Calculated properties

| crystal | space group | system | method | remark | calculated band-gap energy [eV] | experiment |
|---|---|---|---|---|---|---|
| AgK5S3 | P-62m, No. 189 | -3% equibiaxial strain in (0001) | HSE06@PBE | - | 2.17 | - |
| HfNbAlC | P-6m2 | P-6m2 order with 0% unlike pairs | DFT-PBE | - | 0.00 | - |
| GeC3 | P-6m2 | on the lattice of SiC3 | DFT-HSE06 | doubtful: the step to a band edge, which was taken from another method's bands, may not hold here | 0.00 | - |
| BSc3Sn | Pm-3m, No. 221 | uniaxial [111] strain of -2% | DFT-PBE | - | 0.00 | - |
| Ge3Hf3N8 | P-6, No. 174 | +2% equibiaxial strain in (0001) | DFT-HSE06 | - | 2.83 | - |
| CaCdSb | P-62m | - | DFT (LDA) | - | 0.00 | - |
| SnSi3Ge4 | P-43m | -0.75% biaxial strain in the (111) plane | B3PW91 | - | 1.40 | - |
| GaSbSnTe4 | - | atomically thin sheet | HSE03 | doubtful: the step to a band edge, which was taken from another method's bands, may not hold here | 0.00 | - |
| tetragonal perovskite lead(II) titanate | - | uniaxial [001] strain of -2.25% | GW (G₀W₀@PBE) | - | 3.53 | - |
| CrHf3N7Nb3 | Cm, No. 8 | (010) in-plane biaxial strain of +1.5%, no out-of-plane cell relaxation | DFT (LDA) | - | 0.00 | - |
| HfS7SeSn3 | - | atomically thin sheet | HSE03 | - | 1.28 | - |
| FeNi3 | R-3m, No. 166 | -1.5% equibiaxial strain in (0001) | DFT-PBE | - | 0.00 | - |
| Cd3In2GeO8 | Cm | - | DFT (LDA) | - | 0.22 | - |
| rutile tin(IV) oxide | - | (001) in-plane biaxial strain of +1.5%, no out-of-plane cell relaxation | HSE06@PBE | - | 2.07 | unstrained SnO2 (P42/mnm): band gap = 3.5 eV (approximate) |
| titanium(IV) oxide | R32, No. 155 | in the SnO2 lattice | DFT-PBEsol | - | 3.22 | unstrained TiO2 (phase not stated): band gap = 3.0 eV (298 K) |
| Be3In | P-6m2, No. 187 | in the Be3Al lattice | DFT (LDA) | - | 0.00 | - |
| AlCu3 | P4/mmm, No. 123 | uniaxial [001] strain of -4.5% | DFT-r2SCAN | - | 0.00 | - |
| Ba3ZrTi2O9 | P4/mmm | - | DFT-PBEsol | - | 1.78 | - |
| CaCeCoO4 | Aem2, No. 39 | - | DFT-PBEsol | - | 0.00 | - |
| Pb2Se2SnTe | I4mm, No. 107 | uniaxial [100] strain of -1.5% | PBE0@PBE | - | 0.44 | - |
| ordered Sc0.25In0.5Ga0.25N | Cm, No. 8 | (001) in-plane biaxial strain of -1.5%, no out-of-plane cell relaxation | DFT-HSE06 | - | 2.20 | - |
| lead nickel tungstate | Fm-3m, No. 225 | uniaxial [001] strain of +1% | DFT-HSE06 | - | 3.52 | - |
| bromellite (beryllium monoxide) | - | - | HSE06@PBE | - | 9.51 | band gap = 10.6 eV (wurtzite) |
| chalcopyrite CGSe | - | +1% uniaxial deformation along [001], cell otherwise fixed | DFT-PBEsol | doubtful: the gap is so narrow that the bands may be crossed or inverted | 0.09 | unstrained CuGaSe2 (chalcopyrite, I-42d): band gap = 1.7 eV |